Simulation summary

PET-MAD-S 1.6 (machine-learned potential) gives InSc2YN4 (R3m) (+1.5% biaxial strain in the (0001) plane) a volume of 12.7 Å³ per atom. PBEsol predicts that Ni3FeLi2O8 (R-3m) (remark: doubtful) has a volume of 9.1 Å³ per atom. MACE-MPA-0+D3(BJ) (machine-learned potential) predicts that CdI2-type hafnium(IV) selenide (+3.6% shear strain between [11-20] and [0001]) (remark: without LO-TO splitting) has a highest zone-center phonon of 213 cm⁻¹. PBEsol predicts that Si5C3Ge2 (R3m) (at 1.5 GPa) has a lattice constant a of 3.474 Å, a lattice constant c of 43.25 Å, a density of 3.546 g/cm³, a mean distance to the nearest neighbour of 2.045 Å, a shortest distance from Ge to its first shell of neighbours of 1.987 Å and a longest distance from Ge to its first shell of neighbours of 2.336 Å. PBEsol gives Al3Cu (C2/m) (+1.2% uniaxial strain along [100]) (remark: without LO-TO splitting) a highest zone-center phonon of 352 cm⁻¹. EAM (force field) predicts that W3Ag (Pm-3m) has a volume of 17.6 Å³ per atom. PET-MAD-S 1.6 (machine-learned potential) predicts that TaSiC2 (P6_3mc) (remark: without LO-TO splitting) has a highest zone-center phonon of 780 cm⁻¹. PBEsol gives TaNbC2 (P-6) a formation energy of -0.15 eV per atom. LDA gives SnGe2 (P6/mmm) a volume of 20.7 Å³ per atom. HSE06@PBE gives ZnCdGa4Se8 (C2) a calculated smallest direct gap of 2.292 eV. PBE+D3(BJ) predicts that MoNbS4 (P-6m2) (+0.5% uniaxial strain along [11-20]) has a mean transverse strain of -0.092 %. PBE gives NiCo2Cu3 (P4/mmm) a formation energy of 0.13 eV per atom. SevenNet-0 (machine-learned potential) gives In2BaSiGe (I4mm) a lowest optical phonon at the zone centre (negative if imaginary) of 43.22 cm⁻¹. PBEsol gives a freestanding sheet of ordered TiTe1.5S0.5 (-3% biaxial strain in its plane) (remark: doubtful) a work function of 4.87 eV. r²SCAN predicts that InAl2GaO6 (R3) (+3% biaxial strain in the (0001) plane) has a static dielectric constant of 14.4. GW (G0W0@PBE) gives MgZnO2 (P4/mmm) (-3% biaxial strain in the (001) plane) a calculated smallest direct gap of 4.694 eV. Experimentally, MgZnO2 (alloy, P63mc) has a band gap of 4.5 eV (film). rSCAN predicts that a freestanding sheet of carbon (+1.5% biaxial strain in its plane) (remark: doubtful) has a work function of 4.46 eV. LDA predicts that ReTi3S4Se4 (P-6m2) has a density of states within about 0.4 eV of the Fermi level of 0.486 states/eV per atom. r²SCAN predicts that Ga8AuSb (C222) has a volume of 19.7 Å³ per atom. PBEsol gives Cu2InNaO4 (Amm2) a density of 5.851 g/cm³, a mean distance to the nearest neighbour of 1.946 Å, a lattice constant a of 3.820 Å, a lattice constant b of 3.150 Å, a lattice constant c of 15.51 Å and a mean distance from the Na site to its 7 nearest neighbours of 2.426 Å. r²SCAN+rVV10 predicts that a sheet of MoSSe (+0.75% uniaxial strain in its plane, at right angles to a shortest lattice vector) has a calculated smallest direct gap of 1.780 eV. MACE-MPA-0 (machine-learned potential) gives silicon(IV) oxide (P3_221) (at 9 GPa) an enthalpy relative to the rutile structure of 35.76 meV/atom. LDA gives ordered Ta0.5Nb0.5N (P3m1) a calculated band gap of 0.00 eV. PBE gives iron metagermanate (C2/c) a magnetic moment of 0.80 μB per atom. SevenNet-0 (machine-learned potential) predicts that NaCl-type indium(II) telluride (-0.5% biaxial strain in the (001) plane) has an energy relative to the unstrained cell of 0.333 meV/atom and a mean in-plane stress, positive in tension of -0.347 GPa. PBE predicts that Pd2Pt4GeSi2 (Immm) (+3% uniaxial strain along [010], other dimensions held) has a density of states within about 0.2 eV of the Fermi level of 0.340 states/eV per atom, an energy relative to the unstrained cell of 10.78 meV/atom and a uniaxial stress, positive in tension of 6.778 GPa. HSE06@PBE gives GaZnPS (R3m) (-1.5% biaxial strain in the (0001) plane, other dimensions held) a calculated band gap of 2.61 eV. PBE gives natrite (disodium carbonate) (+2% biaxial strain in the (010) plane, other dimensions held) (remark: doubtful) a hole mass (harmonic mean over directions) of 3.073 m_e. r²SCAN gives ZrNb2N3 (P2/m) a volume of 11.2 Å³ per atom. r²SCAN gives ordered Ba0.5Sr0.5Hf0.5Zr0.5O3 (Pmmm) an electron effective mass of 0.51 electron masses. MEAM (force field) predicts that titanium(III) nitride (+3% shear strain between [001] and [110]) has a lowest optical phonon at the zone centre (negative if imaginary) of 542.5 cm⁻¹. r²SCAN gives Cd2SSe (P-4m2) a lattice constant a of 4.251 Å, a lattice constant c of 6.007 Å, a density of 5.138 g/cm³ and a mean distance to the nearest neighbour of 2.582 Å.